First-principles data

Compound  Space group  System  experiment  Theory  Remark  Average volume per atom [A^3/atom]
β-carborundum  -  +1% strain applied along the [110] axis  unstrained SiC (F-43m): volume = 10.35 Å³/atom (diffraction)  vdW-DF-cx  -  11
Sn2PbBaO6  Amm2  +1% equibiaxial strain in (001)  -  DFT-PBEsol  -  14
Ge2Sc2SeTe4  Cm  -  -  r²SCAN+rVV10  -  28
GaNaSe2  I4/mcm  -  -  PET-OMat-S (machine-learned potential)  -  24
CrMnTe2  Pnnm  +0.75% biaxial strain in the (001) plane  -  DFT (LDA)  -  19
CdZn5O6  P3m1  -  -  DFT-PBEsol  -  12
Na3SbO4  P-43n  -2% biaxial strain in the (111) plane  unstrained Na3SbO4 (P2/c): volume = 12.21 Å³/atom (diffraction)  PET-OMat-S (machine-learned potential)  -  15
Sn3Ge3N8  C2  +0.5% strain applied along the [100] axis  -  DFT-r2SCAN  -  13
YRu2Si2  I4/mmm  -  -  SevenNet-0 (machine-learned potential)  -  17
B2Al5P2As5  R3m  -  -  GFN1-xTB (tight binding)  -  19
NbTiGe2  Cmmm  at 2.5 gigapascals  -  MACE-MPA-0 (machine-learned potential)  -  16
InPS4  I-4  +1% equibiaxial strain in (001)  unstrained InPS4 (I-4): volume = 23.87 Å³/atom (diffraction)  DFT (LDA)  -  23
As2S2Te  I41md  -  -  PET-OMat-S (machine-learned potential)  -  33
La2Y2Lu2O9  P3m1  +2.4% uniaxial strain along [0001]  -  DFT-r2SCAN  -  14
ZnMg2O3  P-3m1  -  -  SevenNet-l3i5+D3(BJ) (machine-learned potential)  -  10
MoTiN2  P-3m1  -  -  TPSS  -  10
Na5PH2  P4/mmm  -  -  PET-OMat-S+D3(BJ) (machine-learned potential)  -  21
Zn2Mg3O5  C2/m  -1.6% equibiaxial strain in (001)  -  PET-OMAD-S (machine-learned potential)  -  9
HgS  P63mc  -  HgS (F-43m): volume = 25.05 Å³/atom (diffraction)  DFT-PBEsol  -  26
titania (anatase)  -  +2.4% equibiaxial strain in (001)  unstrained TiO2 (I41/amd): volume = 11.35 Å³/atom (298 K, diffraction)  GFN1-xTB (tight binding)  -  10
MoWS4  P-6m2  +3% equibiaxial strain in (0001)  -  GFN1-xTB (tight binding)  doubtful: it relaxed to a cell whose proportions differ from the given one's by over 8%  18
InAuLa  P-62m  -  volume = 24.79 Å³/atom (diffraction)  MACE-MPA-0 (machine-learned potential)  -  26
Zn3Sb2 (trizinc diantimonide)  P42/nmc  -  -  DFT-PBE  -  26
B2 ruthenium monosilicide  -  +1.5% equibiaxial strain in (110)  -  PET-MAD-S 1.6 (machine-learned potential)  -  13